Calculated properties

| Compound | Symmetry | Case | Functional | Remark | Result | experiment |
|---|---|---|---|---|---|---|
| Ta<sub>2</sub>W<sub>2</sub>CN<sub>3</sub> | P3m1 | - | PBEsol | - | bulk modulus 379 GPa | - |
| TiWC<sub>2</sub> | R3m | - | SevenNet-0 (machine-learned potential) | - | elastic modulus C<sub>44</sub> 96.42 GPa; isotropic Poisson ratio (VRH) 0.346; longitudinal sound velocity v<sub>l</sub> (polycrystalline) 6.707 km s⁻¹; speed of sound (shear waves, polycrystal) 3.257 km s⁻¹; Debye temperature from elastic constants 498.2 K | - |
| Ba<sub>2</sub>AuSb | Fm-3m | - | r2SCAN | - | isotropic Poisson ratio (VRH) 0.276; longitudinal sound velocity v<sub>l</sub> (polycrystalline) 2.903 km s⁻¹; speed of sound (shear waves, polycrystal) 1.615 km s⁻¹; Debye temperature from elastic constants 163.2 K | - |
| ordered Cd<sub>0.75</sub>Zn<sub>0.25</sub>O | P-43m | biaxial ε<sub>∥</sub> = +0.5%, (110) plane | HSE06 | without LO-TO splitting | highest optical phonon frequency at Γ 507 cm⁻¹ | - |
| kotulskite (palladium monotelluride) | - | biaxial ε<sub>∥</sub> = +1.2%, (10-10) plane | PBEsol | - | atomic volume 21.2 Å³ per atom | unstrained PdTe (P63/mmc): volume 21.17 Å³/atom (diffraction) |
| AgNa2LaI6 | R3 | - | r²SCAN+D3(BJ) | - | m<sub>e</sub>* 1.35 m₀ | - |
| Ca<sub>3</sub>SeC<sub>3</sub> | P-6m2 | -0.75% strain applied along the [0001] axis | rev-vdW-DF2 | - | atomic volume 18.8 Å³ per atom | - |
| HgZn<sub>2</sub>CdSSe<sub>3</sub> | Cm | (001) plane strained biaxially by +1.5%, remaining dimensions unchanged | AM05 | - | calculated minimum direct band gap 0.479 eV | - |
| Cd<sub>3</sub>ZnS<sub>2</sub>Te<sub>2</sub> | P3m1 | under 6 GPa pressure | r²SCAN0 | - | calculated E<sub>g</sub> 1.97 eV | - |
| Cs<sub>6</sub>AgAuO<sub>2</sub> | P-6m2 | - | SevenNet-0+D3(BJ) (machine-learned potential) | - | bulk modulus 14 GPa | - |
| VTiCN | R3m | under 5 GPa pressure | PBEsol | without LO-TO splitting | highest optical phonon frequency at Γ 730 cm⁻¹ | - |
| Zr<sub>4</sub>V<sub>3</sub>CrGe<sub>4</sub> | C2/m | under 15 GPa pressure | PBEsol | - | mean density of states in a window of roughly ±0.4 eV centred on E<sub>F</sub> 0.470 states/eV per atom | - |